Ni<sub>5</sub>PtAl<sub>2</sub> (I4/mmm, tetragonal) by GGA-PBEsol => density of states within about 0.2 eV of the Fermi level 0.866 states/eV per atom, spin polarisation near the Fermi level -34.28 %, largest spin moment on one atom 0.307 μB
Ga<sub>3</sub>PBi<sub>2</sub> (P4/mmm, tetragonal) by GGA-PBEsol => density of states within about 0.2 eV of the Fermi level 0.465 states/eV per atom
AgGaO<sub>2</sub> (Pna2<sub>1</sub>, orthorhombic), (100) biaxial strain, ε = +0.5% by HSE => theoretical smallest direct gap 1.929 eV, median energy of the optical transitions 8.864 eV; vs experimental value: unstrained AgGaO2 (Pna21): band gap = 2.19 eV (powder)
MgTaOs<sub>2</sub> (P4/mmm, tetragonal) by GGA-PBEsol => formation energy -0.13 eV per atom